r2SCAN meta-GGA run on La2PtNiZn4 (Amm2) finished: total EPC strength λ = 0.447, electron mean free path at room temperature = 5.121 nm
DFT (PBEsol) run on CoFeSrSi₂ (I4̄m2), +0.75% (001) biaxial strain finished: lowest optical-branch frequency at the BZ center (negative for an imaginary mode) = 157.0 1/cm
TPSS run on ordered Ba₀.₇₅Ca₀.₂₅HN (I4mm) finished: hole effective mass (harmonic mean over directions) = 0.886 m₀
SevenNet-l3i5+D3(BJ) (machine-learned potential) run on Sc3CuO6 (P-1) finished: formation energy from the elements = -2.80 eV/atom
DFT (PBEsol) run on Zn4Si (Im-3m) finished: lowest optical-branch frequency at the BZ center (negative for an imaginary mode) = 16.91 1/cm
PET-OMAD-S (machine-learned potential) run on InB₃P₃Sb (R3m) finished: single-crystal elastic constant C44 = 53.41 GPa, Hill-averaged Poisson ratio = 0.267, Vickers hardness predicted by an empirical model = 8.632 GPa, longitudinal sound velocity vl (polycrystalline) = 6.191 km s⁻¹, transverse elastic wave velocity in the polycrystal = 3.489 km s⁻¹, Debye temperature from elastic wave velocities = 458.6 K
LAK run on Sr₄SbBiO (I4mm) finished: theoretical Eg (direct) = 1.366 eV
PET-MAD-S 1.6 (machine-learned potential) run on Ag₂PdNiO₄ (P2/m), -1% (001) biaxial strain (remark: without LO-TO splitting) finished: highest-frequency Γ mode without LO–TO splitting = 677 1/cm
r2SCAN+rVV10 run on W3MoSe2Te6 (P3m1) finished: volume = 24.3 Å³/atom
DFT (PBEsol) run on orthorhombic V₂O₅ (Pmmn) finished: volume = 12.7 Å³/atom [lab value: volume = 12.91 Å³/atom (diffraction)]
r2SCAN meta-GGA run on TiV₂SiC₄ (P3m1), +1.5% strain applied along the [0001] axis finished: ⟨ε⊥⟩ = -0.425 %
PET-MAD-S 1.6 (machine-learned potential) run on MgInF₃ (Pm3̄m) finished: longitudinal sound velocity vl (polycrystalline) = 5.019 km s⁻¹, transverse elastic wave velocity in the polycrystal = 2.777 km s⁻¹, Debye temperature from elastic wave velocities = 386.1 K
r2SCAN meta-GGA run on CuIr3 (Cmmm) (remark: without LO-TO splitting) finished: highest-frequency Γ mode without LO–TO splitting = 214 1/cm
r2SCAN meta-GGA run on ZnNiRhHf (I4̄m2) finished: mean density of states in a window of roughly ±0.2 eV centred on EF = 0.320 states/eV per atom, Fermi velocity averaged over the Fermi surface = 6.151 10⁵ m/s, polarization-averaged intraband plasma energy = 4.893 eV, in-plane Drude plasma frequency = 2.804 eV, Drude plasma energy ħω_p along the c axis = 7.490 eV, (ρλ)_avg over directions = 13.64 10⁻¹⁶ Ω m²
MACE-MPA-0 (machine-learned potential) run on V4In3 (P6/mmm) (remark: not the ground state) finished: K0 = 86 GPa
DFT (PBEsol) run on LuBaO₆I (P312) (remark: doubtful: two programs disagree under PBEsol) finished: hole effective mass (harmonic mean over directions) = 4.817 m₀
DFT-LDA run on CaSb₂ (Cmcm) finished: volume = 26.2 Å³/atom
HSE06 hybrid DFT run on Pb₃O₄ (Pbam) finished: theoretical band gap = 1.89 eV [lab value: Pb3O4 (P42/mbc): band gap = 2.1 eV (n-type)]
DFT-LDA run on ordered SiS₀.₅Te₁.₅ (Cm) finished: volume = 30.4 Å³/atom
DFT (PBEsol) run on BaGaSiF (P4/nmm), on the lattice of BaAlSiF (remark: doubtful: a control may not isolate what it is meant to, or may not be quite as described) finished: lowest optical-branch frequency at the BZ center (negative for an imaginary mode) = 61.67 1/cm
HSE06 hybrid DFT run on Zr2PtPdGe2 (P-6m2) finished: mean density of states in a window of roughly ±0.2 eV centred on EF = 0.548 states/eV per atom
PET-MAD-S 1.6+D3(BJ) (machine-learned potential) run on ZrAg₂Cl₆ (R3̄), -1% (0001) biaxial strain finished: volume = 24.2 Å³/atom
AM05 run on LiS₈ (C2) finished: volume = 21.8 Å³/atom
r2SCAN meta-GGA run on LaPbS₂F (P4/nmm) finished: lowest optical-branch frequency at the BZ center (negative for an imaginary mode) = -27.41 1/cm
PBEsol on HSE06 bands with spin–orbit coupling run on InAuHf (F4̄3m) finished: isotropic average of the electron mobility at room temperature = 428.4 cm²/Vs
r2SCAN meta-GGA run on TiCaN₂ (I4̄2d), in the unit cell of CaSnN₂ (remark: doubtful: two programs disagree under PBEsol) finished: double refraction (ne − no) = -0.095
MGGAC run on ordered KGaS₁.₅Te₀.₅ (P3m1), at 1 gigapascals finished: theoretical band gap = 0.00 eV
MACE-MPA-0 (machine-learned potential) run on MgAlGaSnAs4 (I-4), at 4 GPa (remark: without LO-TO splitting) finished: highest-frequency Γ mode without LO–TO splitting = 352 1/cm
DFT-LDA run on alpha-Ti (P63/mmc), -1% uniaxial strain along [11-20] (remark: without LO-TO splitting) finished: highest-frequency Γ mode without LO–TO splitting = 208 1/cm
PET-OMAD-S (machine-learned potential) run on GaIn₃Sc₃N₇ (R3m) (remark: without LO-TO splitting) finished: highest-frequency Γ mode without LO–TO splitting = 621 1/cm
r2SCAN+D3(BJ) run on Sb₂S₃ (P2₁/c) (remark: without LO-TO splitting) finished: highest-frequency Γ mode without LO–TO splitting = 352 1/cm
DFT-LDA run on TaKO₃ (Pm3̄m), +1% strain applied along the [111] axis finished: volume = 12.4 Å³/atom [lab value: unstrained TaKO3 (Pm-3m): volume = 12.69 Å³/atom (298 K, diffraction)]